First-principles data

At the DFT (PBE) level, Pr<sub>2</sub>BeSiB<sub>6</sub> in No. 38 shows a bulk modulus of 134 GPa.
According to HSE06 hybrid DFT, CaSbF<sub>7</sub> in No. 74 has a calculated band gap of 6.34 eV.
At the r2SCAN meta-GGA level, Tc2Al5 in C2/m shows a formation energy of -0.49 eV per atom.
At the r2SCAN meta-GGA level, Co6Ga5Ge2 in R-3m shows a formation energy of -0.11 eV per atom.
At the r2SCAN meta-GGA level, ThMnNiGe<sub>2</sub> in No. 119 shows a density of 9.17 g/cm³, an energy above competing phases of 40 meV/atom and a states at Fermi level of 0.44 per eV per atom.
At the r²SCAN+U level, NaMnCrF<sub>6</sub> in No. 150 shows a formation energy of -3.04 eV per atom.
As measured, SrBiO2Cl (Cmcm) has a band gap of 3.5 eV (powder). At the QSGW level, SrBiO2Cl in P21/m shows a calculated band gap of 6.52 eV.
At the HSE06 hybrid DFT level, Hf<sub>4</sub>Ta<sub>2</sub>O<sub>13</sub> in No. 2 shows a calculated band gap of 4.96 eV.
At the HSE06 hybrid DFT level, CoVO(AsO<sub>4</sub>) in No. 15 shows a net magnetic moment of 0.62 μB per atom.
According to HSE06 hybrid DFT, RbBi<sub>2</sub>F<sub>7</sub> in No. 5 has a calculated band gap of 6.70 eV.
According to r²SCAN+rVV10, NbNi<sub>5</sub>Te<sub>2</sub> in No. 139 has a calculated band gap of 0.00 eV.
At the DFT (PBE) level, CsBaVS4 in P21/m shows a density of 3.27 g/cm³ and a cohesive energy of 4.33 eV/atom.
In experiments on Li2O (Fm-3m), the volume is 8.22 Å³/atom (diffraction). At the DFT (PBE) level, lithium oxide in No. 62 shows a volume of 7.9 Å³ per atom.
According to r2SCAN meta-GGA, MoSi2N4 in R3m has a density of 4.67 g/cm³, an energy above competing phases of -75 meV/atom and a cohesive energy of 5.97 eV/atom.
According to r²SCAN+U, Cu<sub>5</sub>Co<sub>2</sub>O<sub>7</sub> in No. 12 has a volume of 10.2 Å³ per atom.
According to r2SCAN meta-GGA, InSeI in R3m has a calculated band gap of 0.55 eV.